First-principles data

- HgPbSe2 (R-3m): r2SCAN calculated band gap 0.00 eV
- YPd2Al3 (P6/mmm): r2SCAN-L calculated band gap 0.00 eV
- Ni3Cu7 (Cm): PET-OMat-S (machine-learned potential) V/N 11.4 A^3/atom
- NiAlGe (F-43m): LDA calculated band gap 0.00 eV
- magnesium orthosilicate (Mg2SiO4) (P-3m1): HSE06 calculated min. direct gap 6.673 eV, median energy of optical transitions 14.55 eV [expt.: Mg2SiO4 (forsterite, Pnma): band gap 7.8 eV]
- Ni7Ta (P-6m2): HSE06 calculated band gap 0.00 eV
- AgAlGeS4 (I-4), -2% uniaxial strain along [001]: HSE06+BSE binding energy E_bind of the lowest momentum-direct exciton 0.495 eV, optical reflectance for 589 nm light 19.38 %, refractive index at 589 nm 2.573
- ClFeO4W (Pmmn), spins parallel: r2SCAN+rVV10 maximum local spin moment 4.077 Bohr magnetons
- CsKLaBiS4 (P2/m): r2SCAN+D3(BJ) (remark: doubtful: it includes the strain energy of another functional's geometry) formation energy per atom -1.60 eV atom⁻¹
- In2Lu6Pt (P-62m): PET-OMat-S (machine-learned potential) elastic stiffness constant C44 35.41 GPa, Poisson's ratio (Voigt–Reuss–Hill average) 0.321, longitudinal sound speed in the polycrystalline material 2.912 km s⁻¹, transverse wave speed c_T in a polycrystalline solid 1.496 km s⁻¹, elastic Debye temperature θ_D 168.1 K
- CoFe2Ni5 (Pmmm): SevenNet-0 (machine-learned potential) formation energy per atom -0.03 eV atom⁻¹
- Fe6IrSi (R-3m), on the lattice of Fe6IrGa: HSE06 magnetization M 2.38 μB/atom
- Ga2In3Sb5 (I-4m2), +3% shear strain between [110] and [001]: HSE06 calculated min. direct gap 0.205 eV
- CuPt (Pm-3m): PBEsol calculated band gap 0.00 eV
- Co3FeNi3 (R3m): SevenNet-0 (machine-learned potential) V/N 10.5 A^3/atom
- Co4GeSc5 (P4/mmm): PBEsol V/N 15.3 A^3/atom
- Zr2MoGe2Si4 (C2), at 6 GPa: PBEsol density of states within about 0.2 eV of the Fermi energy 0.256 states/eV per atom
- Mo7W5 (P2/m): r2SCAN calculated band gap 0.00 eV
- CuLa2OP2 (C2/m), -1.5% biaxial strain in the (001) plane: PBEsol V/N 19.1 A^3/atom
- Nb7Mo (P4/mmm), -1.5% biaxial strain in the (110) plane: r2SCAN V/N 17.5 A^3/atom
- Cl8Hg2K2Pd (C2/m), +3% biaxial strain in the (100) plane: HSE06 distance from potassium to the furthest atom in its first coordination sphere 4.186 angstrom, strain perpendicular to the (100) plane -0.629 %
- C22H24Se4 (P-1): r2SCAN+rVV10 formation energy per atom -0.02 eV atom⁻¹
- B1 indium phosphide, at 1 GPa: PBEsol V/N 20.1 A^3/atom [expt.: InP (F-43m) at ambient pressure: volume 25.03 Å³/atom (diffraction)]
- As4Te3 (R-3m), +1.6% biaxial strain in the (0001) plane, other dimensions held: PBEsol density of states within about 0.2 eV of the Fermi energy 0.096 states/eV per atom, energy difference ΔE with respect to the unstrained lattice 5.447 meV per atom, average in-plane stress (σ_xx + σ_yy)/2 (tensile > 0) 2.165 GPa
- FeNbO6Ta (Cm), spins parallel: PBEsol+U magnetization M 0.44 μB/atom
- AlAsGa4Sb4 (Imm2): HLE16 calculated min. direct gap 0.258 eV
- K6Na6BiSb3 (Cm): EV93 calculated band gap 0.57 eV
- AgCuO3 (C2): r2SCAN calculated band gap 0.39 eV
- AuBSe2 (I-42d): PBEsol+D3(BJ) V/N 18.1 A^3/atom
- cesium hexafluorosilicate (Cs2SiF6) (Fm-3m): r2SCAN wavenumber of the lowest-lying optical phonon at the Brillouin zone centre (negative if imaginary) 65.85 cm-1, ⟨ε_∞⟩ 1.967, directionally averaged long-wavelength refractive index 1.403, optical anisotropy Δn (n_e − n_o) 0.000 [expt.: refractive index 1.391 (cubic, at 589 nm)]
- CmCl3 (P6_3/m), +2.4% shear strain between [11-20] and [1-100]: HSE06 calculated band gap 5.42 eV
- La2PtGa10 (I4/mmm): r2SCAN theoretical density 7.652 g cm⁻³, mean nearest-neighbour (NN) spacing 2.645 angstrom, unit cell dimension a 4.407 angstrom, unit-cell edge length c 26.14 angstrom, mean distance d_avg of the 8 nearest atoms from the Pt site 2.577 angstrom